DFT results

InCu$_{7}$O$_{4}$ (space group C2/m) / PBE+D4 / hole mass (harmonic mean over directions): 1.418 m_e
CuMnO$_{2}$ (space group P$\bar{1}$), +4.5% isotropic strain within the (001) plane / PBEsol / largest spin moment on one atom: 3.549 μB / energy relative to the unstrained cell: 22.68 meV/atom / mean in-plane stress, positive in tension: 7.142 GPa [measured: unstrained CuMnO2 (triclinic, magnetically ordered, P-1): ordered moment = 3.05 μB (powder, for Mn, earlier neutron diffraction)]
zinc-blende HgSe (space group F$\bar{4}$3m), biaxially strained by +2.4% in the (111) plane, cell otherwise fixed / r2SCANh / computed band gap: 0.2 eV [measured: unstrained HgSe (F-43m): band gap = 0.0 eV (zero-gap material)]
ordered Cd$_{0.25}$Zn$_{0.75}$O (space group Pm) / PBE (remark: doubtful: it includes the strain energy of another functional's geometry) / formation energy: -1.3 eV/atom
B2 TiRu / LDA / volume: 14 Å³/atom [measured: volume = 14.42 Å³/atom (diffraction)]
AlB$_{2}$N$_{3}$ (space group Imm2) / PBEsol / computed smallest direct gap: 3.155 eV
ordered Hf$_{0.5}$Ti$_{0.5}$Si (space group Cmmm) / WC / density of states within about 0.2 eV of the Fermi level: 0.524 states/eV per atom
B2 CdAg, same cell size and shape as MgAg / vdW-DF-C09 / density of states within about 0.2 eV of the Fermi level: 0.242 states/eV per atom / mean Fermi velocity: 14.92 10⁵ m/s / shear modulus (Hill average): 29.35 GPa / Young's modulus (Hill average): 81.12 GPa / elastic constant C11: 121.8 GPa / elastic constant C12: 111.0 GPa
KLaPdO$_{3}$ (space group C2/m), +0.8% isotropic strain within the (010) plane / SevenNet-l3i5 (machine-learned potential) / volume: 17 Å³/atom [measured: unstrained KLaPdO3 (C2/m): volume = 15.97 Å³/atom (294 K, diffraction)]
ordered InP$_{0.25}$As$_{0.75}$ (space group Pmm2) / PBEsol / formation energy: -0.2 eV/atom
rock-salt MgO, +1% isotropic strain within the (001) plane / CHGNet 0.3.0 (machine-learned potential) / energy relative to the unstrained cell: 1.435 meV/atom / mean in-plane stress, positive in tension: 2.354 GPa
cubic CsPbF$_{3}$ (space group Pm$\bar{3}$m) / HSE06@PBE / computed band gap: 4.0 eV
Na$_{2}$S$_{3}$ (space group Cmc2$_{1}$), same cell size and shape as Na$_{2}$Se$_{3}$ / PBEsol / computed band gap: 1.0 eV
NaKO (space group F$\bar{4}$3m) / PBEsol / computed smallest direct gap: 2.108 eV
TiVO4 (space group I-4m2), +1.5% biaxial strain in the (110) plane / PBE / density of states within about 0.2 eV of the Fermi level: 0.516 states/eV per atom / spin polarisation near the Fermi level: 95.88 % / largest spin moment on one atom: 0.969 μB
Rb2Sn2H5Br (space group P4/mmm), at 1 GPa / r2SCAN+rVV10 (remark: doubtful) / density of states within about 0.2 eV of the Fermi level: 0.063 states/eV per atom
Lu2F3Cl3 (space group P-6m2) / PBEsol (remark: doubtful) / hole mass (harmonic mean over directions): 1.020 m_e
ordered Ga$_{0.75}$Al$_{0.25}$As$_{0.75}$Sb$_{0.25}$ (space group Pmm2) / rSCAN / computed band gap: 0.8 eV
CsLaSn$_{2}$O$_{6}$ (space group I$\bar{4}$2m) / r2SCAN / electron effective mass: 0.33 m_e
ordered Cr$_{2}$S$_{1.5}$Se$_{1.5}$ (space group R3), +1.6% [0001] uniaxial strain, lateral dimensions fixed / PBEsol / magnetic moment: 0.0 μB/atom
ordered Hf$_{0.5}$Zr$_{0.5}$Si (space group Pmm2) / PBEsol / density: 7.660 g/cm³ / mean distance to the nearest neighbour: 2.613 Å / lattice constant a: 3.758 Å / lattice constant b: 14.91 Å / lattice constant c: 5.043 Å / mean distance from the Zr site to its first shell of neighbours: 2.922 Å
PtBrCl (space group Cc) / HSE06@PBE / computed band gap: 2.0 eV
wurtzite GaAs (space group P63mc), -2.4% uniaxial strain along [1-100], other dimensions held / Tersoff (force field) / lowest optical phonon at the zone centre (negative if imaginary): 92.85 cm⁻¹
Mn$_{3}$Fe$_{5}$ (space group Cmm2) / LDA / magnetic moment: 1.5 μB/atom
SnGeGaSb$_{3}$Te$_{8}$ (space group Pm), +1.2% strain applied along the [010] axis / PBE+D3(BJ) / lattice constant a: 7.216 Å / lattice constant b: 4.211 Å / lattice constant c: 13.61 Å / density: 6.728 g/cm³ / mean distance to the nearest neighbour: 2.921 Å / shortest distance from Sn to its first shell of neighbours: 2.999 Å
La$_{2}$CoNbS$_{6}$ (space group P4/mmm) / WC (remark: doubtful) / magnetic moment: 0.1 μB/atom
TaNbVC$_{2}$ (space group R3m), +0.75% strain applied along the [0001] axis / r2SCAN / lattice constant a: 3.087 Å / lattice constant c: 21.82 Å / density: 9.647 g/cm³ / mean distance to the nearest neighbour: 2.145 Å / shortest distance from Ta to its first shell of neighbours: 2.145 Å / longest distance from Ta to its first shell of neighbours: 2.145 Å
hcp Rh (space group P6$_{3}$/mmc) / r2SCAN / density of states within about 0.2 eV of the Fermi level: 1.613 states/eV per atom / mean Fermi velocity: 4.169 10⁵ m/s
Nb$_{3}$Co$_{3}$Cu$_{2}$Al$_{4}$ (space group C222) / PBEsol / density of states within about 0.4 eV of the Fermi level: 0.962 states/eV per atom / spin polarisation near the Fermi level: -14.68 % / largest spin moment on one atom: 1.162 μB
ordered Sc$_{0.5}$Ga$_{0.5}$N (space group P3m1) / PBE / volume: 13 Å³/atom
ordered Si$_{0.875}$Ge$_{0.125}$ (space group P$\bar{4}$3m) / PET-OMat-S (machine-learned potential) / bulk modulus: 84 GPa
FePdSi$_{4}$ (space group R$\bar{3}$m) / r2SCAN / density of states within about 0.2 eV of the Fermi level: 0.300 states/eV per atom